When Sc3Hf3MnTe2 (P-62m) is calculated with rVV10, the volume is 21.7 Å³/atom.
When CaZnP (C2/m) is calculated with GGA-PBEsol, the volume is 20.5 Å³/atom.
When Mo2RhAl (P4/mmm) is calculated with r²SCAN, the volume is 14.8 Å³/atom.
We ran r²SCAN+SOC on Ir4AgCu (Amm2) and found that its volume is 14.3 Å³/atom.
We ran HSE12s on Sc5SiSeS3 (Cm) and found that its volume is 18.6 Å³/atom.
When KNaPtAs2 (Cmcm) is calculated with MACE-MPA-0 (machine-learned potential), the volume is 25.6 Å³/atom.
We ran PET-OMat-S (machine-learned potential) on Mg6AgAl (Fmmm) and found that its volume is 20.9 Å³/atom.
We ran GGA-PBEsol on Rh4AlGa3Ge2 (Cm) and found that its volume is 15.4 Å³/atom.
We ran GGA-PBEsol on SrPt2Zn4 (P42/mnm) and found that its volume is 17.3 Å³/atom.
When Mg3Au2Ge4 (C2/m) is calculated with MACE-MPA-0 (machine-learned potential), the volume is 19.7 Å³/atom.
We ran r²SCAN on corundum-type Ga2O3 and found that its volume is 9.6 Å³/atom. Measurements on Ga2O3 (C2/m) find a volume of 10.44 Å³/atom (273 K, diffraction).
When BaMo3Te3 (P63/m) is calculated with r²SCAN, the volume is 26.5 Å³/atom.
We ran GGA-PBEsol on Pd8Cd5Au3Bi2 (Cm) and found that its volume is 17.3 Å³/atom.
We ran r²SCAN+rVV10 on CaSn2P2 (R-3m) and found that its volume is 24.3 Å³/atom.
When Mg2Al3GaGe2N8 (Cm) is calculated with r²SCAN, the volume is 11.3 Å³/atom.
When PtCu3Al4 (Im-3m) is calculated with PET-OMat-S (machine-learned potential), the volume is 13.7 Å³/atom.
When KRb3Cl8F4 (I4/mmm) is calculated with HSE, the volume is 27.2 Å³/atom.
We ran vdW-DF2 on ScZn2 (P63/mmc) and found that its volume is 17.5 Å³/atom.
We ran r²SCAN on Co2SiGe3 (Pn-3m) and found that its volume is 14.0 Å³/atom.
We ran HSE12s on K3GaH6 (Fm-3m) and found that its volume is 15.5 Å³/atom.
We ran GGA-PBEsol on AuSn2Sb (R3m) and found that its volume is 25.8 Å³/atom.
We ran LAK on Hf2PdNiSi2 (R3m) and found that its volume is 17.6 Å³/atom.
When rutile TiO2 (P42/mnm) is calculated with rigid-ion Morse (force field), the volume is 10.5 Å³/atom. Measurements on it find a volume of 10.41 Å³/atom (diffraction).
We ran PET-OMAD-S (machine-learned potential) on BeAg2Cl4 (I-42m) and found that its volume is 24.7 Å³/atom.
We ran r²SCAN on ScMo2AlIn3 (Fmm2) and found that its volume is 19.1 Å³/atom.
We ran GGA-PBEsol on InAl4PAs4 (Cm) and found that its volume is 23.3 Å³/atom.
We ran PET-OMAD-S (machine-learned potential) on Ag4Hg2Sn2SeS3Te4 (Cm) and found that its volume is 28.6 Å³/atom.
We ran GGA-PBEsol on K2NiF4-type Ca2GeO4 and found that its volume is 11.7 Å³/atom. As measured, Ca2GeO4 (Pnma) has a volume of 14.46 Å³/atom (295 K, diffraction).
We ran r²SCAN+D3(BJ) on Y6Zn3Si2Ge (C2/m) and found that its volume is 21.6 Å³/atom.
We ran r²SCAN on Y2Se3 (C2/c) and found that its volume is 28.9 Å³/atom.
When double perovskite MgLa2IrO6 is calculated with MACE-MPA-0 (machine-learned potential), the volume is 12.8 Å³/atom.
When InAlBSb3 (Imm2) is calculated with PET-MAD-S 1.6 (machine-learned potential), the volume is 26.9 Å³/atom.